vuagnatite (CaAlSiO4(OH)): calculated and measured properties

Density: calculated: r2SCAN meta-GGA 3.43 g/cm³ | expt.: 3.42 g/cm³ (vuagnatite, calculated from unit cell, X-ray density)
Volume: calculated: r2SCAN meta-GGA 9.49 Å³/atom; the RPA on the volume (on r2SCAN's orbitals) 9.52 Å³/atom | expt.: 9.51 Å³/atom (diffraction)